Calculations on BiCdO2Br in P4mm with r2SCAN+D4 yield a net magnetic moment μ of 0.00 μB per atom.

Calculations on Mg4B6O13 in I-43m with HSEsol yield a cell volume per atom of 8.9 Å^3/atom.

Calculations on the (11-21) facet of Pd6Ge2S in P-62m with r2SCAN yield a r²SCAN adsorption energy of H of -0.31 eV.

Calculations on γ-ferrous orthosilicate in Fd-3m with r2SCAN+U yield a modulus of elasticity in shear of 68 GPa and an elastic modulus of 183 GPa. When Fe2SiO4 (Fd-3m) is measured, the shear modulus is 73.6 GPa (ultrasonic interferometry). When Fe2SiO4 (Pnma) is measured, the Young's modulus is 141 GPa (296 K, from the bulk modulus and Poisson's ratio measured by Chung).